DFT results

Crystal; Symmetry; Method; Computed lowest direct bandgap [eV]; lab value
chalcopyrite CuGaTe2; I-42d; HSE06; 1.39; band gap = 1.2 eV
CuIn24Si11S36; P1; HSE06; 0.56; -
GdNb2O6; P-1; HSE06; 1.42; -
YBO3; Cmcm; HSE06; 7.12; -